Calculations on Sn2Ge2SSe3 (Pm) with rVV10 yield a lowest optical phonon at the zone centre (negative if imaginary) of 26.60 cm⁻¹.
With PET-MAD-S 1.6 (machine-learned potential), we obtain for PbCd₂SSe₂ (P3̄m1, #164) a lowest optical phonon at the zone centre (negative if imaginary) of 52.82 cm⁻¹.
Calculations on α-silver gallium oxide (+2% uniaxial strain parallel to [112̄0]) with LDA (remark: without LO-TO splitting) yield a highest zone-center phonon of 674 cm-1. In the lab, unstrained AgGaO2 (3-layer polytype, R-3m) shows a highest zone-centre phonon of 674 cm⁻¹ (powder, Raman).
Calculations on ZnAlSbTe (R3m) with PBEsol (remark: doubtful) yield a mean electronic relative permittivity of 10.51, a mean lattice thermal conductivity at 300 K of 14.50 W/(m K), a lattice thermal conductivity across the c axis at 300 K of 14.71 W/(m K), a lattice thermal conductivity along the c axis at 300 K of 14.07 W/(m K), a mean lattice thermal conductivity at 300 K with a single isotope of each element of 14.90 W/(m K) and a long-wavelength refractive index (mean over directions) of 3.241.